Calculated properties

[r2SCAN] MgZn2-type ScOs2: lattice constant a = 5.167 Å, lattice constant c = 8.590 Å; vs experiment: a = 5.179, c = 8.484 Å (hexagonal Laves C14, MgZn2-type, 300 K, powder XRD)
[MACE-MPA-0 (machine-learned potential)] C1 N1 Ta4 (P-3m1, #164), substitutional oxygen on the carbon site (O_C), 1 out of 4: substitution energy = -1.4 eV
[PBE] HfSSe (P3m1), Br substituting for S, 1 in 9 (remark: doubtful): net spin moment of the cell = 0.000 μB, largest spin moment on one atom = 0.000 μB
[PBE] Mg2PtAg (P4/mmm), (110) surface, 4.4 Å film: calculated band gap = 0.0 eV
[PBE] SnSiO4 (I41/amd), (110) surface, 9.3 Å film: mean distance to the nearest neighbour = 1.735 Å, distance between the film's outermost nuclei = 8.950 Å, shortest distance between two atoms = 1.643 Å
[PBE] ZnIn2Te4 (zinc indium telluride) (I-4, #82): electron effective mass = 0.09 electron masses
[PBEsol] CrP, (001) film, about 9 Å thick (remark: doubtful): density of states within about 0.2 eV of the Fermi level = 1.183 states/eV per atom
[PBE] ordered NbSe1.75Te0.25 (P3m1, #156), substitutional antimony on the niobium site (Sb_Nb) (site 4 of 4), 1 out of 12: density of states within about 0.4 eV of the Fermi level = 0.680 states/eV per atom
[RPBE] Nb1 S4 V1(010) slab (Cmmm, #65), film thickness 16.6 Å: work function = 5.3 eV
[SevenNet-0 (machine-learned potential)] ordered W0.5Mo0.5Si2(100) slab (C2/m, #12), film thickness 15.7 Å: surface energy = 1.2 J/m²
[PBEsol] Na3BS3 (sodium orthothioborate) (C2/c, #15): formation energy = -1.0 eV per atom
[revPBE] Ca2CuO3 (dicalcium cuprate) (Immm, #71), (010) face, film thickness 5.7 Å (remark: doubtful: it includes the strain energy of another functional's geometry): surface energy = 1.1 J/m²
[rSCAN] epsilon-indium monoselenide, sheet, 1 ML: electron affinity = 4.3 eV; vs experiment: InSe (layered, R3m): electron affinity = 4.45 eV (few layers)
[PBE] Pd1 Si2 Ti1(100) slab (Pmn2_1, #31), film thickness 5.9 Å (remark: doubtful: it includes the strain energy of another functional's geometry): surface energy = 1.2 J/m²
[MACE-MPA-0 (machine-learned potential)] Zr2Si (dizirconium silicide) (I4/mcm, #140), (100) face, film thickness 13.1 Å: surface energy = 2.2 J/m²
[PET-OMat-S+D3(BJ) (machine-learned potential)] Ge1 Hg2 O4 (Fddd, #70), sheet, 2 monolayers: cleavage energy = 0.7 J/m²
[rev-vdW-DF2] O2 Pb1 Sn1 (P4mm, #99): formation energy = -1.4 eV per atom
[vdW-DF2] ferroelectric lithium niobate: calculated band gap = 3.2 eV; vs experiment: band gap = 4.19 eV (ultraviolet reflectivity)
[PBEsol] EuFe2As2 (europium iron arsenide) (I4/mmm, #139), (101) face, film thickness 3.7 Å: surface energy = 1.4 J/m²
[PBEsol] Ir1 O8 Ru3 (C2/m, #12), neutral ruthenium vacancy (V_Ru) (site 2 of 2), pure-element reservoirs, 24-atom supercell: formation energy = 4.0 eV
[LDA] Mo1 S4 Ti1 (P-6m2, #187), neutral antisite molybdenum on the titanium sublattice (Mo_Ti), pure-element reservoirs, 24-atom supercell (remark: doubtful: it includes the strain energy of another functional's geometry): formation energy = 1.3 eV
[PW91] NbN (niobium nitride) (I4_1md, #109), (110) face, film thickness 4.1 Å: work function = 2.9 eV; vs experiment: NbN (phase not stated): work function = 3.92 eV
[PBE] Ni5 Pd1(100) slab (C2/m, #12), film thickness 15.1 Å: magnetic moment = 0.6 μB per atom
[PBEsol] C3 Hf2 Zr1(010) slab (Immm, #71), film thickness 4.6 Å: mean distance to the nearest neighbour = 2.201 Å, distance between the film's outermost nuclei = 2.263 Å, shortest distance between two atoms = 2.193 Å
[PBE] C11b Hf2Cu(001) slab, film thickness 5.6 Å: density of states within about 0.2 eV of the Fermi level = 2.328 states/eV per atom
[MS2] BC8 germanium: density of states within about 0.4 eV of the Fermi level = 0.158 states/eV per atom
[LDA] KCoO2 (Cmme), neutral K vacancy, 32-atom cell (remark: doubtful): net spin moment of the cell = 0.280 μB, largest spin moment on one atom = 2.208 μB
[PBE0@PBE] LaSO (Cmce), (110) surface, 10.9 Å film: calculated smallest direct gap = 3.713 eV
[HSE03] S1 Se1 W1 (P3m1, #156), sheet, 1 ML: calculated band gap = 2.0 eV; vs experiment: S1 Se1 W1 (P3m1): optical gap = 1.9 eV (film, 1 layer, 0 K, photoluminescence)
[PET-OMat-S (machine-learned potential)] FeS (iron(II) sulfide) (P4/nmm, #129), neutral sulfur vacancy (V_S), 32-atom supercell, Fe-rich conditions (remark: doubtful: it includes the strain energy of another functional's geometry): formation energy = 3.0 eV
[WC] Cd1 Hg2 S3 (P3m1, #156), substitutional indium on the cadmium site (In_Cd), 1 out of 4 (remark: doubtful: it includes the strain energy of another functional's geometry): substitution energy = 0.3 eV
[PBEsol] Sc2 Se1 Te2, sheet: calculated widest gap near the Fermi level = 0.540 eV, calculated gap between filled and empty levels = 0.540 eV